Calculated properties

With DFT-r2SCAN, we obtain for Ba$_3$PbO$_4$ (Pmn2$_1$) a formation energy of -2.4 eV atom⁻¹. With DFT-r2SCAN, we obtain for titanium sesquisulfide (Ti$_2$S$_3$) (C2/m) a formation energy of -1.6 eV atom⁻¹. Calculations on Tl$_2$PbW$_2$O$_8$ (R$\bar{3}$m) with r2SCAN+rVV10 yield a formation energy of -1.9 eV atom⁻¹. Calculations on ordered Bi$_2$Te$_{0.5}$S$_{2.5}$ (P2$_1$/m) with r2SCAN+rVV10 yield a formation energy of -0.4 eV atom⁻¹. With r2SCAN+rVV10, we obtain for HfZr$_2$N (P6$_3$/mmc) a formation energy of -1.0 eV atom⁻¹. With r2SCAN+rVV10, we obtain for Cd$_2$Sb$_3$Br (C2/c) a formation energy of -0.3 eV atom⁻¹. With r2SCAN+rVV10, we obtain for Ag$_3$AsSe$_3$ (R3c) a formation energy of -0.1 eV atom⁻¹. In the lab, Ag3AsSe3 (R3c) shows a formation enthalpy of -0.1507 eV/atom (powder, 298 K, EMF with solid electrolyte). With r2SCAN+rVV10, we obtain for Ac$_2$InTe (R$\bar{3}$m) a formation energy of -1.1 eV atom⁻¹.